First-principles data

Crystal, Symmetry, System, observed, Functional, Volume per atom [Å^3/atom]
wurtzite zinc selenide, P6₃mc, -, volume 22.39 Å³/atom (diffraction), r2SCAN meta-GGA, 22.8
ordered Ge₀.₅Si₀.₅O₂, I-4, -, -, SevenNet-0 (machine-learned potential), 16.1
Ti₃Pt₂Ga, P4/mmm, -, -, optB88-vdW, 15.6
Tl5Cl2Br3, C2/m, -, -, PET-MAD-S 1.6 (machine-learned potential), 35.6
AgPd, P3m1, -, -, rev-vdW-DF2, 16.2
RbCdIrBr₄Cl₂, C2, +3.6% biaxial strain in the (100) plane, -, MACE-MPA-0+D3(BJ) (machine-learned potential), 33.4
Cu₂Pb₃Se₂Te₃, R3m, -, -, DFT (PBEsol), 25.3
Cs₃TeO₄F, P-43m, -1.5% biaxial strain in the (111) plane, -, rMS-RPBEl, 29.1
Zr₂WN₃, Immm, -, -, MACE-MPA-0 (machine-learned potential), 11.5
LaRhSi₃, I4mm, -, -, DFT (PBEsol), 17.6
KLiMgSe₂, I-4m2, -, -, DFT (PBEsol), 24.4
ordered Mg₃Ga₀.₅Al₀.₅, P4/mmm, -, -, DFT (PBEsol), 20.4
Ag₄Ti₂S₂Te₃Se, P1, -, -, DFT-LDA, 23.8
HfZr₂B₂, C2/m, -, -, vdW-DF3-opt1, 16.6
K₃ScCl₆, R-3, -, -, r2SCAN meta-GGA, 30.4
KAg₂SbSe₄, I-42m, -1% biaxial strain in the (100) plane, -, MACE-MPA-0 (machine-learned potential), 30.7